Computed values

r2SCAN+rVV10 predicts that Ca2Cu3Ga4Ni (P-4m2, #115) has a volume of 16.9 Å^3/atom.
rVV10 gives C8H18N2Te4 (C2/m, #12) (under 2 GPa) a volume of 11.2 Å^3/atom.
DFT-PBEsol predicts that Co5Ru4 (I4/mmm, #139) has a volume of 11.5 Å^3/atom.
r2SCAN+D3(BJ)-ATM gives C8H12O4 (P-1, #2) a volume of 8.0 Å^3/atom. In experiments on it, the volume is 8.83 Å³/atom (296 K, diffraction).
BLYP gives CdInSSb (R3m, #160) a volume of 33.2 Å^3/atom.
DFT-PBEsol gives HNaSe (P21/m, #11) a volume of 18.8 Å^3/atom.
DFT-PBEsol predicts that Bi2GeN (P63/mmc, #194) has a volume of 20.9 Å^3/atom.
DFT (r2SCAN) gives corundum-type Mg4Ta2O9 (P-3c1) (at 12 GPa) a volume of 10.1 Å^3/atom. Experimentally, Mg4Ta2O9 (P-3c1) at ambient pressure has a volume of 10.82 Å³/atom (diffraction).
DFT (r2SCAN) gives CuMg2O6Rh (R3, #146) (uniaxial strain ε = +3% along [11-20]) a volume of 10.0 Å^3/atom.
MACE-MPA-0 (machine-learned potential) predicts that Ca2LaNbO6 (P21/c) has a volume of 14.4 Å^3/atom.
DFT (LDA) gives Mg2Y3 (P4/mmm, #123) (under 6 GPa) a volume of 23.6 Å^3/atom.
PET-MAD-S 1.6 (machine-learned potential) gives B8NbV7 (C2, #5) (under biaxial strain of +1% in the (001) plane) a volume of 9.5 Å^3/atom.
PET-OMat-S (machine-learned potential) gives YOF (P4/nmm) a volume of 11.9 Å^3/atom. Experimentally, YOF (R-3m) has a volume of 13.10 Å³/atom (diffraction).
r2SCAN+rVV10 gives CaInIr (Pnma, #62) a volume of 21.5 Å^3/atom.
rVV10 predicts that BF15O3Te3 (P63/m, #176) (under biaxial strain of +1.5% in the (0001) plane) has a volume of 14.8 Å^3/atom. In experiments on unstrained BF15O3Te3 (P63/m), the volume is 15.40 Å³/atom (diffraction).
optB86b-vdW predicts that CoOsSn4 (I422, #97) has a volume of 19.0 Å^3/atom.